We ran GGA-PBEsol on Pd4Mn2SiGe in C2/m, No. 12 (m/n superlattice, m = 2, n = 2) and found that its mean distance from Ge to its 11 nearest neighbours is 2.693 Å and its mean distance from Si to its 11 nearest neighbours is 2.657 Å.
When CaSrRb2AsP in Pm, No. 6 (m/n superlattice, m = 2, n = 2) is calculated with r2SCAN meta-GGA, the density is 3.082 g/cm³, the mean distance to the nearest neighbour is 3.131 Å, the lattice constant a is 7.886 Å, the lattice constant b is 5.257 Å, the lattice constant c is 10.51 Å and the β of the conventional cell is 90.11 °.
When Ti2AgAu intermetallic in Pmm2, No. 25 (m/n superlattice, m = 1, n = 1) is calculated with v2-sregTM, the density of states within about 0.4 eV of the Fermi level is 0.890 states/eV per atom, the spin polarisation near the Fermi level is 18.00 % and the largest spin moment on one atom is 0.821 μB.
We ran MS1 on V2IrRh in Cmmm (1 + 1 superlattice) and found that its density of states within about 0.4 eV of the Fermi level is 0.631 states/eV per atom.
We ran GGA-PBEsol on Co3Ni intermetallic in P4/mmm, No. 123 and found that its volume is 10.4 Å³/atom.
We ran r2SCAN meta-GGA on ZnHg5SeSTe4 in P3m1, No. 156 (m/n superlattice, m = 2, n = 2) and found that its formation energy is -0.25 eV/atom.
When SrCaAu2Zn2 intermetallic in P21/c, No. 14 (m/n superlattice, m = 2, n = 2) is calculated with r2SCAN meta-GGA, the density of states within about 0.4 eV of the Fermi level is 0.500 states/eV per atom.
When Lu4Sb2BiAs in R-3m, No. 166 (m/n superlattice, m = 1, n = 1) is calculated with AM05 (remark: doubtful: it includes the strain energy of another functional's geometry), the formation energy is -1.01 eV/atom.
When InGaAl2Sb2As2 in P2 (1 + 1 superlattice) is calculated with r2SCAN meta-GGA, the formation energy is 0.02 eV/atom.
We ran BEEF-vdW on CoPdMn2 in R-3m and found that its volume is 14.1 Å³/atom.
When Rb3Cs3TeSe5 in P31m, No. 157 (m/n superlattice, m = 1, n = 1) is calculated with WC (remark: doubtful), the hole mass (harmonic mean over directions) is 2.092 m_e.
When InSn intermetallic in P4/mmm, No. 123 (m/n superlattice, m = 1, n = 1) is calculated with PET-OMat-S (machine-learned potential), the bulk modulus is 42 GPa.
When Cu3Sn in I4/mmm is calculated with r2SCAN meta-GGA, the density of states within about 0.4 eV of the Fermi level is 0.238 states/eV per atom.
We ran GGA-PBEsol on the scandium aluminum gallium nitride Sc2AlGaN4 in Pm, No. 6 (m/n superlattice, m = 2, n = 2) and found that its median energy of the optical transitions is 6.124 eV.
We ran r2SCAN+rVV10 on PbSnCo2Mn2Zr2 in P-4m2, No. 115 (m/n superlattice, m = 1, n = 1) (remark: not the ground state; doubtful: the cells may be in different spin or electronic states, so their differences needn't come from the stated change) and found that its magnetic moment is 1.12 μB/atom.
When TaCoMo intermetallic in P-4m2, No. 115 (m/n superlattice, m = 2, n = 2) is calculated with PET-OMat-S (machine-learned potential), the bulk modulus is 221 GPa.
When the magnesium cadmium telluride MgCdTe2 in P-6m2, No. 187 (m/n superlattice, m = 2, n = 2) is calculated with r2SCAN meta-GGA, the volume is 27.4 Å³/atom.
When the hafnium arsenide Hf2As in I4/mmm, No. 139 is calculated with PET-OMAD-S (machine-learned potential), the volume is 18.7 Å³/atom.
We ran r2SCAN+D3(BJ) on the niobium sulfide NbS2 in R-3m, No. 166 and found that its volume is 19.7 Å³/atom.
We ran optPBE-vdW on the iron cobalt silicide FeCoSi in Pnma, No. 62 (remark: doubtful: it includes the strain energy of another functional's geometry) and found that its formation energy is -0.30 eV/atom.
When the francium cadmium arsenide FrCdAs in P-6m2, No. 187 is calculated with r2SCAN meta-GGA, the bulk modulus is 27 GPa.
When the niobium aluminum antimonide Nb6AlSb in F4132, No. 210 (m/n superlattice, m = 2, n = 2) is calculated with r2SCAN meta-GGA, the density is 8.174 g/cm³, the mean distance to the nearest neighbour is 2.696 Å, the lattice constant a is 10.47 Å, the mean distance from Al to its 12 nearest neighbours is 2.881 Å and the mean distance from Sb to its 12 nearest neighbours is 2.973 Å.
We ran r2SCAN meta-GGA on the magnesium cadmium selenide MgCdSe2 in I-42d, No. 122 and found that its electron effective mass is 0.18 m_e.
We ran r2SCAN meta-GGA on Nb4Co6SiGe in P-6m2 (2 + 2 superlattice) and found that its density of states within about 0.4 eV of the Fermi level is 1.065 states/eV per atom.
As measured, Si0.5Ge0.5 (alloy, amorphous) has an optical gap of 1.43 eV (film, hydrogenated a-Si,Ge:H, about 50 at.% Ge, magnetron sputtered, Tauc plot). We ran HSEsol on SiGe in P21 (4 + 4 superlattice) and found that its calculated band gap is 1.41 eV.
When TiNb intermetallic in P-3m1, No. 164 (m/n superlattice, m = 4, n = 4) is calculated with r2SCAN meta-GGA, the density is 6.536 g/cm³, the mean distance to the nearest neighbour is 2.872 Å, the lattice constant a is 2.899 Å, the lattice constant c is 19.65 Å, the mean distance from Ti to its 12 nearest neighbours is 2.899 Å and the mean distance from Nb to its 12 nearest neighbours is 2.974 Å.
Experiment gives NbPt3 (P21/m) a volume of 15.35 Å³/atom (diffraction). When NbPt3 intermetallic in I4/mmm, No. 139 is calculated with HSE06 hybrid DFT, the volume is 15.5 Å³/atom.
When Ga3Al3N3P2As in Pm, No. 6 (m/n superlattice, m = 1, n = 1) is calculated with GGA-PBEsol, the formation energy is -0.53 eV/atom.
We ran optB88-vdW on Zn2VSe4 in I-4 and found that its magnetic moment is 0.14 μB/atom.
When SrNa2SeS in P-3m1, No. 164 (m/n superlattice, m = 2, n = 2) is calculated with HSE06 hybrid DFT, the electron effective mass is 0.26 m_e.
We ran r2SCAN meta-GGA on Mo4Fe intermetallic in I4/m, No. 87 (remark: doubtful: it includes the strain energy of another functional's geometry) and found that its formation energy is 0.14 eV/atom.
When Ba2Au2GaSn intermetallic in P21/c, No. 14 (m/n superlattice, m = 2, n = 2) is calculated with r2SCAN meta-GGA, the calculated band gap is 0.00 eV.